Mn₂FeGa₂Al [No. 129] was studied in r2SCAN meta-GGA, where its energy of formation equals -0.23 eV/atom. The (110) surface of CaPd3N [Pm-3m] was studied in r2SCAN meta-GGA, where its work function equals 3.38 eV. Within r2SCAN meta-GGA, Y₂MgB₄O₁₀ [No. 14] is found to have a net moment of 0.00 μB/atom. Within HSE06 hybrid DFT, double perovskite Ba₂DySbO₆ (remark: 4f levels left out) is found to have a calculated least direct gap of 5.64 eV and a calculated band gap with spin-orbit coupling of 5.63 eV. As measured, it has a band gap of 4.52 eV (UV-Vis reflectance). CdCl2·H2O [P-1] was studied in HSE06+D3, where its volume equals 17.0 Å³/atom. HfNiSn [No. 131] was studied in r2SCAN meta-GGA, where its density equals 10.34 g/cm³, its cohesive energy equals 5.22 eV/atom and its states at Fermi level equals 0.116 per eV per atom. Experimentally, HfNiSn (AgAsMg type, F-43m) has a density of 10.5 g/cm³ (powder, X-ray density). Within r2SCAN meta-GGA, MgPt2Ga [I4/mmm] is found to have an energy of formation of -0.80 eV/atom. Within G0W0 from r²SCAN, AlCrO₃ [No. 148] (start: r²SCAN) is found to have a band gap by G0W0 from r2SCAN of 4.83 eV, a least direct gap within one spin by G0W0 from r2SCAN of 4.88 eV, a splitting of the conduction edge between the spins by G0W0 from r2SCAN of 0.00 eV and a splitting of the valence edge between the spins by G0W0 from r2SCAN of 0.00 eV. NaGeTaO₅ [No. 15] was studied in B3LYP, where its net moment equals 0.00 μB/atom. Within DFT (PBEsol), the (100) surface of KBaScWO6 [F-43m] is found to have an ionization energy of 4.30 eV. Within HSE06 hybrid DFT, Hg₁₂Zn₆MoO₁₇ [No. 8] is found to have a calculated band gap of 0.29 eV. Within r2SCAN meta-GGA, In₂S₃(110) [No. 141] is found to have a surface energy of 0.38 J/m2. LaY₂O₄ [No. 63] was studied in r2SCAN meta-GGA, where its bulk modulus equals 149 GPa. YBe3N3 [Pm-3n] was studied in r2SCAN meta-GGA, where its volume equals 8.4 Å³/atom. Within r2SCAN meta-GGA, NaSr₁₁B₄N₁₂ [No. 123] is found to have a density of 4.09 g/cm³, an energy above competing phases of 57 meV/atom, a cohesive energy of 4.70 eV/atom and a states at Fermi level of 0.09 per eV per atom. Within r2SCAN meta-GGA, an interstitial hydrogen atom in Zr₆Nb₂C₇ [No. 212] is found to have a binding energy of one added H atom of 0.89 eV, a volume that one added H atom takes up of -0.2 Å³ and a change of the cell's net moment with one H atom added of 0.00 μB. Within HSE06 hybrid DFT, NaV₈S₁₀ [No. 6] is found to have a calculated band gap of 0.00 eV. Mg₈Ge₃SiO₁₆ [No. 115] was studied in r2SCAN meta-GGA, where its net moment equals 0.00 μB/atom. CeTh₆HfO₁₆ [No. 216] was studied in r2SCAN meta-GGA, where its static permittivity equals 26.1. Rb₂HfO₂(O₂) [No. 63] was studied in r2SCAN meta-GGA, where its net moment equals 0.00 μB/atom. A neutral manganese vacancy defect in Th₃MnSi₅ [No. 74] was studied in r2SCAN meta-GGA, where its change of the net moment by a vacancy equals 3.69 μB. Within r²SCAN+rVV10, Ca₃PbSnAs₂Se₂ [No. 166] is found to have a calculated least direct gap of 0.74 eV. Within r2SCAN meta-GGA, TaMoS₃ [No. 182] is found to have a bulk modulus of 122 GPa. Within HSE06 hybrid DFT, Be₄GeN₄ [No. 137] is found to have a calculated band gap of 4.33 eV. MgAl₂SiN₄ [No. 31] was studied in HSE06 hybrid DFT, where its calculated least direct gap equals 5.80 eV. Within r2SCAN meta-GGA, Ac₃Ru₄Ge₁₃(100) [No. 223] (alternative slab cut) is found to have a surface energy of 0.94 J/m2. Ga(OH)₂Cl [No. 15] was studied in r2SCAN meta-GGA, where its shear modulus equals 5 GPa and its Young's modulus equals 14 GPa. Within r²SCAN+rVV10, a neutral In vacancy in In4Te3Se [P2/c] is found to have a change of the net moment by a vacancy of 0.00 μB. Within band alignment in G0W0 (on r²SCAN's bands), CsScSe₂(10-14) [No. 166] is found to have an ionisation energy by G0W0 of 5.12 eV and an electron affinity by G0W0 at the most stable face of 2.27 eV. Within r2SCAN meta-GGA, the (0001) surface of Zr7C6O2 [P-3m1] is found to have a work function of 5.21 eV. Within r2SCAN meta-GGA, Th₃Ni₃Sb₄ [No. 220] is found to have a calculated band gap of 0.87 eV. GaAlAs₂O₈(01-1) [No. 2] was studied in HSE06, as a correction to r²SCAN+rVV10, where its ionisation energy by HSE06 equals 9.07 eV.